Within GGA-PBEsol, YScLa2O6 (P21/c, monoclinic) is found to have a shear modulus (VRH average) of 70.61 GPa and an E_VRH of 184.0 GPa.

Na6AsBi (P-6m2, hexagonal) was studied in PBE+D3(BJ) (remark: doubtful), where its shear modulus (VRH average) equals 11.90 GPa, its E_VRH equals 30.15 GPa, its C11 equals 41.04 GPa, its C12 equals 19.97 GPa, its C13 equals 4.19 GPa and its C33 equals 55.79 GPa.

Within LDA, AlScP2 (P3m1, trigonal) is found to have a shear modulus (VRH average) of 16.06 GPa, an E_VRH of 45.02 GPa, a C11 of 106.7 GPa, a C12 of 56.84 GPa and a C13 of 63.10 GPa.

Within PET-MAD-S 1.6 (machine-learned potential), In2NP (Pmc21, orthorhombic) is found to have a shear modulus (VRH average) of 39.62 GPa, an E_VRH of 103.9 GPa, a Poisson's ratio νH in the Hill approximation of 0.311, a theoretical Vickers hardness (Hv, empirical model) of 5.982 GPa, a speed of sound (longitudinal, polycrystalline) of 5.046 km s⁻¹ and a polycrystalline shear wave velocity of 2.643 km s⁻¹.

SnHfMn2O6 (R3, rhombohedral) was studied in MACE-MPA-0 (machine-learned potential), where its shear modulus (VRH average) equals 67.59 GPa, its E_VRH equals 179.3 GPa, its C11 equals 287.6 GPa, its C12 equals 145.5 GPa, its C13 equals 123.5 GPa and its C33 equals 215.2 GPa.

LiPdAl2 (Fm-3m) (at 5 GPa) was studied in PET-MAD-S 1.6 (machine-learned potential), where its shear modulus (VRH average) equals 66.31 GPa, its E_VRH equals 167.8 GPa, its C11 equals 153.3 GPa, its C12 equals 102.2 GPa, its C44 equals 122.8 GPa and its Poisson's ratio νH in the Hill approximation equals 0.265.

When Si (Fd-3m) is measured, the shear modulus is 66.6 GPa (isotropic aggregate from single-crystal elastic data), the Young's modulus is 162 GPa, the C11 is 165 GPa (cubic, single crystal, 298 K), the C12 is 65 GPa (cubic, single crystal) and the C44 is 79.5 GPa (cubic, single crystal, 298 K, picosecond acoustics). Si-I was studied in rSCAN, where its shear modulus (VRH average) equals 69.74 GPa, its E_VRH equals 168.8 GPa, its C11 equals 168.9 GPa, its C12 equals 61.07 GPa and its C44 equals 82.85 GPa.

Within GGA-PBEsol, Sn2GeSi (R3m, rhombohedral) (remark: doubtful) is found to have a shear modulus (VRH average) of 33.42 GPa, an E_VRH of 83.81 GPa, a C11 of 106.3 GPa, a C12 of 37.84 GPa, a C13 of 26.64 GPa and a C33 of 116.2 GPa.

Within MACE-MPA-0+D3(BJ) (machine-learned potential), TaBaSbO6 (F-43m, cubic) is found to have a shear modulus (VRH average) of 109.8 GPa, an E_VRH of 272.1 GPa, a C11 of 359.6 GPa, a C12 of 81.25 GPa, a C44 of 93.57 GPa and a Poisson's ratio νH in the Hill approximation of 0.239.

SrZnO2 (P3m1) (at 0.5 GPa) was studied in CHGNet 0.3.0 (machine-learned potential), where its shear modulus (VRH average) equals 14.60 GPa, its E_VRH equals 41.39 GPa, its C11 equals 95.62 GPa, its C12 equals 72.34 GPa, its C13 equals 74.63 GPa and its C33 equals 126.4 GPa.

In experiments on GaSb (F-43m), the shear modulus is 34.2 GPa (isotropic average of measured elastic constants), the Young's modulus is 76 GPa (sphalerite), the C11 is 88.34 GPa (cubic), the C12 is 40.33 GPa (single crystal, 293 K, ultrasonic), the C44 is 43.3 GPa (zincblende, single crystal) and the Poisson's ratio is 0.248 (isotropic average of measured elastic constants). cubic GaSb was studied in AM05, where its shear modulus (VRH average) equals 30.80 GPa, its E_VRH equals 76.32 GPa, its C11 equals 78.44 GPa, its C12 equals 33.87 GPa, its C44 equals 38.25 GPa and its Poisson's ratio νH in the Hill approximation equals 0.239.

Al2S3 (P-3m1, trigonal) was studied in PET-OMat-S+D3(BJ) (machine-learned potential), where its shear modulus (VRH average) equals 29.29 GPa, its E_VRH equals 73.63 GPa, its C11 equals 164.3 GPa, its C12 equals 47.30 GPa, its C13 equals 12.19 GPa and its C33 equals 56.46 GPa.

Within PET-OMat-S (machine-learned potential), Fe9Re (P-6m2, hexagonal) is found to have a shear modulus (VRH average) of 88.32 GPa, an E_VRH of 216.7 GPa, a C11 of 302.8 GPa, a C12 of 137.8 GPa, a C13 of 21.99 GPa and a C33 of 252.3 GPa.

As measured, Te (P3121) has a shear modulus of 16.7 GPa (polycrystal, 298 K), a Young's modulus of 41.3 GPa, a C11 of 33 GPa, a C12 of 8.45 GPa (single crystal), a C13 of 25.7 GPa (trigonal, single crystal, 298 K) and a C33 of 72.2 GPa (trigonal, adiabatic). Within SevenNet-l3i5 (machine-learned potential), trigonal Te (P3121) is found to have a shear modulus (VRH average) of 6.19 GPa, an E_VRH of 17.17 GPa, a C11 of 29.16 GPa, a C12 of 18.83 GPa, a C13 of 25.58 GPa and a C33 of 44.30 GPa.

ReZn (Pm-3m) (on the lattice of MnZn) was studied in GGA-PBEsol (remark: doubtful), where its shear modulus (VRH average) equals 99.00 GPa, its E_VRH equals 270.6 GPa and its Poisson's ratio νH in the Hill approximation equals 0.367.

Within MACE-MPA-0 (machine-learned potential), ZrNb5C6 (C2/m) is found to have a shear modulus (VRH average) of 178.3 GPa, an E_VRH of 451.1 GPa, a Poisson's ratio νH in the Hill approximation of 0.265, a speed of sound (longitudinal, polycrystalline) of 8.655 km s⁻¹, a polycrystalline shear wave velocity of 4.894 km s⁻¹ and a Debye temperature derived from elastic moduli of 714.4 K.

Within PET-OMat-S (machine-learned potential), Pd3Pt3Fe2 (P-4m2, tetragonal) is found to have a shear modulus (VRH average) of 72.01 GPa, an E_VRH of 189.6 GPa, a C11 of 230.2 GPa, a C12 of 142.2 GPa, a C13 of 143.9 GPa and a C33 of 230.7 GPa.

rock-salt InN (Fm-3m) was studied in GFN1-xTB (tight binding), where its shear modulus (VRH average) equals 73.04 GPa, its E_VRH equals 183.7 GPa, its C11 equals 292.4 GPa, its C12 equals 42.86 GPa, its C44 equals 50.25 GPa and its Poisson's ratio νH in the Hill approximation equals 0.257.

Al2NiCo (Imm2, orthorhombic) was studied in MACE-MPA-0 (machine-learned potential), where its shear modulus (VRH average) equals 86.54 GPa, its E_VRH equals 223.3 GPa, its Poisson's ratio νH in the Hill approximation equals 0.290, its speed of sound (longitudinal, polycrystalline) equals 6.971 km s⁻¹, its polycrystalline shear wave velocity equals 3.788 km s⁻¹ and its Debye temperature derived from elastic moduli equals 552.5 K.

Al5InP6 (Cm, monoclinic) was studied in GFN1-xTB (tight binding), where its shear modulus (VRH average) equals 33.30 GPa, its E_VRH equals 86.03 GPa, its Poisson's ratio νH in the Hill approximation equals 0.292, its theoretical Vickers hardness (Hv, empirical model) equals 5.028 GPa, its speed of sound (longitudinal, polycrystalline) equals 6.483 km s⁻¹ and its polycrystalline shear wave velocity equals 3.514 km s⁻¹.

As measured, CaO (Fm-3m) has a shear modulus of 76.1 GPa (lime, ultrasonic), a Young's modulus of 181 GPa (polycrystal, 273 K), a C11 of 223 GPa (NaCl type, single crystal, 298 K, adiabatic), a C12 of 60 GPa, a C44 of 80.32 GPa (rock salt, 298 K, sound velocities) and a Poisson's ratio of 0.21 (300 K, isotropic average from elastic moduli). Within rigid-ion Morse (force field), lime (CaO) is found to have a shear modulus (VRH average) of 65.91 GPa, an E_VRH of 167.2 GPa, a C11 of 269.2 GPa, a C12 of 45.60 GPa, a C44 of 45.59 GPa and a Poisson's ratio νH in the Hill approximation of 0.268.

Within r2SCAN+D3(BJ), InScYN3 (P3m1, trigonal) is found to have a shear modulus (VRH average) of 114.3 GPa, an E_VRH of 285.9 GPa, a C11 of 369.2 GPa, a C12 of 113.7 GPa and a C13 of 97.39 GPa.

CsCl-type LiMg was studied in PET-OMAD-S (machine-learned potential), where its shear modulus (VRH average) equals 15.37 GPa, its E_VRH equals 38.33 GPa, its C11 equals 33.47 GPa, its C12 equals 21.09 GPa, its C44 equals 27.79 GPa and its Poisson's ratio νH in the Hill approximation equals 0.247.

Sn5STe4 (I4/mmm, tetragonal) was studied in PET-MAD-S 1.6 (machine-learned potential), where its shear modulus (VRH average) equals 20.06 GPa, its E_VRH equals 51.49 GPa, its C11 equals 67.82 GPa, its C12 equals 43.22 GPa, its C13 equals 7.68 GPa and its C33 equals 103.5 GPa.